Computed values

1. SnPbSeTe in R3m, -3.6% biaxial strain in the (0001) plane: DFT-HSE06 calculated band gap 0.00 eV
2. Cd2InVAs4 in I-4: DFT-r2SCAN (remark: doubtful: so small a gap may close between the k-points) calculated band gap 0.02 eV
3. Cr2AlBi in P21, +3% biaxial strain in the (001) plane: DFT (LDA) net spin moment 0.48 Bohr magnetons per atom
4. RbCaF3 in Pm-3m: DFT-r2SCAN density ρ 3.418 g/cm^3, average distance from each atom to its closest neighbor 2.414 Å, lattice constant a 4.459 Å, ⟨dNN⟩ (Rb site, 12-fold coordination) 3.153 Å [experimental value: density = 3.429 g/cm³ (cubic perovskite, 298 K, X-ray density), a = 4.445 Å (diffraction)]
5. MgGeO2 in C2/m: rev-vdW-DF2 shortest Mg nearest-neighbour distance 2.103 Å, largest Mg–ligand distance in the first coordination shell 2.168 Å
6. Ru-Fe compound RuFe in Cm, +1% biaxial strain in the (001) plane: MACE-MPA-0 (machine-learned potential) ΔE vs. the undeformed cell 1.846 meV/atom, ⟨σ∥⟩ (tension positive) 2.263 GPa
7. CsO3Cl in Pmn2_1, +4.5% biaxial strain in the (100) plane: DFT-PBE (remark: doubtful) harmonic average of the effective mass of holes over crystal directions 8.617 m_0
8. ordered In0.375Ga0.625N in Pm, +1.5% biaxial strain in the (001) plane, other dimensions held: HSE06@PBE calculated direct gap Eg,dir 1.736 eV
9. Zn2NCl in P3m1: vdW-DF-cx atomic volume 16.5 Å³ per atom
10. thallium tantalum sulfide (TlTaS3) in Pnma: DFT-r2SCAN heat of formation -0.96 eV/atom
11. ordered ZnS0.5Se0.5 in P3m1, +1% uniaxial strain along [11-20]: SevenNet-0 (machine-learned potential) lowest zone-center optical phonon frequency (negative if imaginary) 67.56 cm^-1
12. hafnium tin oxide (HfSn3O8) in I-42m, at 10 GPa: DFT-r2SCAN atomic volume 10.8 Å³ per atom
13. InScO3 in C2/m, +3% biaxial strain in the (010) plane: DFT-PBE average electron effective mass 0.42 m_0
14. SrAl2Si2 in P-3m1: rev-vdW-DF2 calculated band gap 0.00 eV
15. rock-salt magnesia: PET-MAD-S 1.6 (machine-learned potential) longitudinal sound velocity vl (polycrystalline) 9.785 km s⁻¹, transverse elastic wave velocity in the polycrystal 6.164 km s⁻¹, Debye characteristic temperature from elastic data 961.2 K [experimental value: longitudinal speed of sound = 9.68 km/s (periclase, 298 K, isotropic average from elastic moduli), transverse speed of sound = 6.04 km/s (isotropic average), Debye temperature = 945 K (300 K, from elastic constants)]
16. tetragonal BaTiO3 in P4mm: DFT-r2SCAN calculated band gap 2.23 eV [experimental value: band gap = 3.2 eV (undoped)]
17. Na3SI in Pm-3m, started as R32: DFT-PBE (remark: without LO-TO splitting) highest-frequency Γ mode without LO–TO splitting 304 cm^-1
18. Mg5Zn2O7 in I4/mmm: rigid-ion Morse (force field) shear modulus (VRH average) 103.9 GPa, E_VRH 259.8 GPa, C11 314.8 GPa, C12 94.92 GPa, C13 110.0 GPa, C33 302.8 GPa
19. zinc gallium aluminum oxide (ZnGaAlO4) in Imma, +1% biaxial strain in the (001) plane, other dimensions held: DFT-PBEsol average electron effective mass 0.28 m_0
20. FePd in P63/mmc, +2% biaxial strain in the (0001) plane: DFT-PBEsol relative change in the (0001) interplanar spacing -1.313 %
21. Cd6SSe2Te3 in C2: DFT-PBE density ρ 6.505 g/cm^3, average distance from each atom to its closest neighbor 2.761 Å, lattice constant a 7.201 Å, cell length b 12.95 Å, lattice parameter c 7.267 Å, β (conventional cell) 110.0 degrees
22. TiO2 in Fd-3m, -2.25% biaxial strain in the (110) plane, other dimensions held: DFT-PBE average electron effective mass 0.88 m_0 [experimental value: unstrained TiO2 (anatase, I41/amd): electron mass = 1 m_e (approximate)]
23. ordered Hg0.5Mg0.5Se in P3m1, P3m1 order with 25% unlike pairs: DFT-PBEsol heat of formation -0.70 eV/atom
24. perovskite-type rubidium niobate in Amm2, -1.5% biaxial strain in the (001) plane: DFT-PBEsol atomic volume 13.2 Å³ per atom [experimental value: unstrained RbNbO3 (Amm2): volume = 13.63 Å³/atom (300 K, diffraction)]
25. ScSi2TaO8 in I-4m2, +2% uniaxial strain along [001]: DFT-PBE mean lateral strain ε_lat -0.632 %
26. rock-salt lithium chloride: PET-OMAD-S (machine-learned potential) shear modulus (VRH average) 23.37 GPa, E_VRH 57.05 GPa, C11 62.24 GPa, C12 19.94 GPa, C44 24.98 GPa, polycrystalline Poisson's ratio ν (Hill average) 0.221 [experimental value: shear modulus = 20.04 GPa (rock salt, 300 K, Hill average of measured single-crystal constants, ultrasonic pulse), Young's modulus = 47.97 GPa (NaCl structure, polycrystal, 298 K, Voigt-Reuss-Hill average of single-crystal constants, from single-crystal elastic constants), C11 = 49.27 GPa (single crystal, 300 K), C12 = 22.6 GPa (rock salt, single crystal), C44 = 24.9 GPa (rock salt, single crystal), Poisson's ratio = 0.245 (298 K)]
27. Bi2InGaO6 in P-6m2: DFT-PBE harmonic average of the effective mass of holes over crystal directions 1.307 m_0
28. Y2GeSiO7 in Cm: HSE06@PBE calculated direct gap Eg,dir 6.168 eV
29. ordered Si0.5Sn0.5 in P3m1: DFT-PBEsol shear modulus (VRH average) 35.94 GPa, E_VRH 90.22 GPa, C11 113.7 GPa, C12 39.41 GPa, C13 27.93 GPa, C33 134.9 GPa
30. sodium bismuth sulfide (NaBiS2) in P4/mmm: DFT-r2SCAN lattice constant a 4.062 Å, lattice parameter c 5.523 Å, density ρ 5.395 g/cm^3, average distance from each atom to its closest neighbor 2.762 Å, shortest Na nearest-neighbour distance 2.762 Å, largest Na–ligand distance in the first coordination shell 2.872 Å
31. Mg4TeO7 in F-43m, -1.2% biaxial strain in the (001) plane: PET-OMat-S (machine-learned potential) atomic volume 13.5 Å³ per atom
32. cerium nickel silicide (CeNi2Si2) in I4/mmm, on the lattice of CeNi2As2: DFT-r2SCAN calculated band gap 0.00 eV [experimental value: unstrained CeNi2Si2 (I4/mmm): band gap = 0 eV (a metal, no gap)]